Computed values

DFT-PBEsol run on GeTi3O8 (Cmmm) finished: mean atomic volume = 10.1 Å³ per atom
PET-OMAD-S (machine-learned potential) run on HfW2TiO8 (Cmm2), +0.75% biaxial strain in the (001) plane finished: mean atomic volume = 11.4 Å³ per atom
PET-MAD-S 1.6 (machine-learned potential) run on HgSnSeTe (Ima2) finished: mean atomic volume = 29.8 Å³ per atom
DFT (LDA) run on PtSSe (C2/m) finished: mean atomic volume = 18.2 Å³ per atom
SevenNet-0 (machine-learned potential) run on ScInN2 (R-3m), -0.75% strain applied along the [0001] axis finished: mean atomic volume = 12.1 Å³ per atom
DFT-PBEsol run on WNbO4 (Cmmm), +1.5% biaxial strain in the (001) plane finished: mean atomic volume = 11.5 Å³ per atom
DFT-PBEsol run on KTaS3 (R3m), external pressure of 8 GPa finished: mean atomic volume = 20.6 Å³ per atom
DFT-PBEsol run on SnSi3 (R3m), +3% strain applied along the [0001] axis finished: mean atomic volume = 23.7 Å³ per atom
PBE+D3 run on CaZn2P2 (P-3m1), -0.75% (11-20) biaxial strain finished: mean atomic volume = 18.6 Å³ per atom [experimental value: unstrained CaZn2P2 (P-3m1): volume = 19.31 Å³/atom (diffraction)]
optB88-vdW run on BaSrZrTiO6 (F-43m), external pressure of 5 GPa finished: mean atomic volume = 13.2 Å³ per atom
DFT-PBEsol run on V2CO (R-3m), -1% (0001) biaxial strain finished: mean atomic volume = 9.0 Å³ per atom
DFT-PBEsol run on Pb2ZrTiO6 (P4mm) finished: mean atomic volume = 13.4 Å³ per atom
DFT-PBEsol run on AuSn2Sb2 (Aea2), -1% (001) biaxial strain finished: mean atomic volume = 25.2 Å³ per atom
DFT-PBE run on TiTa2NbRu4 (Cmmm) finished: mean atomic volume = 15.6 Å³ per atom
GFN1-xTB (tight binding) run on InB5N3P3 (P3m1) finished: mean atomic volume = 11.0 Å³ per atom
DFT (LDA) run on AuMnS2 (R-3m) finished: mean atomic volume = 15.9 Å³ per atom